{"formula": "HfNbSe4", "sg": "P2/m", "xc": "PBE+D3(BJ)", "volume [Å3/atom]": 22.2}
{"formula": "cubic CsMo2O6", "sg": "#227", "xc": "PBE", "a-axis lattice constant [angstrom]": 10.39, "volumetric mass density [g/cm^3]": 4.984, "average distance from each atom to its closest neighbor [angstrom]": 2.085}
{"formula": "tetragonal MnNi3Al2", "sg": "#139", "case": "I4/mmm configuration, 56% heteroatomic pairs", "xc": "LAK", "magnetic moment [Bohr magnetons per atom]": 0.87}
{"formula": "cubic ordered Sn0.25Si0.75C", "sg": "#215", "case": "uniaxial strain ∥ [111]: +1.6%, transverse dimensions constant", "xc": "LDA", "remark": "without LO-TO splitting", "ω_max(Γ) [cm⁻¹]": 788}
{"formula": "bcc columbium", "case": "under an applied pressure of 12 GPa", "xc": "MEAM (force field)", "volume [Å3/atom]": 16.9, "measured": "Nb (Im-3m) at ambient pressure: volume = 18.56 Å³/atom (diffraction)"}
{"formula": "triclinic LiNbOH3", "sg": "#2", "xc": "SevenNet-l3i5 (machine-learned potential)", "remark": "without LO-TO splitting", "ω_max(Γ) [cm⁻¹]": 1892}
{"formula": "monoclinic ordered In0.25Al0.75As", "sg": "#10", "case": "under an applied pressure of 7.5 GPa", "xc": "rev-vdW-DF2", "volume [Å3/atom]": 18.6}
{"formula": "hexagonal NaY3S3TeSe", "sg": "#174", "xc": "SevenNet-0 (machine-learned potential)", "C44 [GPa]": 3.64, "νH": 0.422, "speed of sound (longitudinal, polycrystalline) [km s⁻¹]": 3.625, "vt (polycrystal) [km s⁻¹]": 1.334, "Debye temperature from elastic constants [K]": 132.4}